At the DD-PBE0 level, Li2SrSnSe4 in I-42m shows a calculated electronic band gap of 2.94 eV.
At the HSE12s level, Hf2CuSn in P4/mmm shows a lowest zone-centre optic mode frequency (negative when imaginary) of 97.45 cm^-1.
According to DFT-r2SCAN, Mg2Pb2SnS5 in R3m (-1.2% uniaxial strain along [0001]) (remark: without LO-TO splitting) has an ω_max(Γ) of 324 cm^-1.
At the WC level, InGa2B2Sb5 in R3m shows a density of states within about 0.2 eV of the Fermi energy of 0.087 states/eV per atom.
At the DFT-PBEsol level, B5N3AsP in Amm2 shows a bulk modulus B of 154 GPa.
At the RPA@r2SCAN level, Ta2NbAsB2 in Amm2 shows an E_f of -0.08 eV atom⁻¹.
According to DFT-r2SCAN, Sr2SnO4 in Pbam has a mean atomic volume of 14.8 Å³/atom.
According to DD-RSH-CAM, SrCa2Te3 in P-3m1 has a calculated electronic band gap of 2.71 eV.
At the DFT-r2SCAN level, LaScCu2Ga2 in P-3m1 (pressurized to 3 GPa) (remark: without LO-TO splitting) shows an ω_max(Γ) of 246 cm^-1.
At the DFT-PBEsol level, BaCaZnAu2 in I-4m2 shows a lowest zone-centre optic mode frequency (negative when imaginary) of 30.84 cm^-1, an ab-plane electron-phonon resistivity at 300 K of 64.67 μΩ cm, a 300 K lattice-scattering resistivity along c of 55.72 μΩ cm, an electron-phonon coupling strength λ of 0.806 and a mean free path of electrons at 300 K of 3.022 nm.
At the PET-MAD-S 1.6 (machine-learned potential) level, Ca2Zn4SiGe3 in Amm2 shows a mean atomic volume of 18.9 Å³/atom.
At the DFT-HSE06 level, Rb2PdF6 in P-3m1 (remark: doubtful) shows a directional harmonic mean hole mass ⟨1/m_h*⟩⁻¹ of 5.946 m₀.
According to DFT (LDA), Y6InBiO2 in Fm-3m (+0.5% uniaxial strain parallel to [110]) has a mean atomic volume of 20.8 Å³/atom.
At the DFT-PBEsol level, HfV2CN2 in I4mm shows a lowest zone-centre optic mode frequency (negative when imaginary) of 139.9 cm^-1.
At the r2SCANh level, In2S2Se in Imm2 shows a calculated E_g (direct) of 1.304 eV.
At the rVV10 level, monoclinic As2Te3 (-4.5% uniaxial strain parallel to [001]) (remark: without LO-TO splitting) shows an ω_max(Γ) of 181 cm^-1. When unstrained As2Te3 (alpha, monoclinic, C2/m) is measured, the highest zone-centre phonon is 200 cm⁻¹ (powder, 300 K, Raman spectroscopy).